Simulation summary

According to r2SCAN+D3(BJ), SrPbBr4 (space group P4/nmm) has a length of lattice vector a of 5.699 angstrom, a lattice parameter c of 11.80 angstrom, a density ρ of 5.326 g/cm³ and a mean NN distance of 2.989 angstrom.
At the vdW-DF2 level, SbGaN₂ (space group P3m1, trigonal) shows an E_form of 0.17 eV/atom.
According to GW (G₀W₀@PBE), CuAu-ordered In₀.₅Ga₀.₅P has a theoretical lowest direct bandgap of 1.428 eV. As measured, In0.5Ga0.5P (alloy, F-43m) has a band gap of 1.9 eV (295 K).
According to PBEsol, Ca₃S₂Se (space group P6̄m2, hexagonal) has an atomic volume of 23.6 Å^3/atom.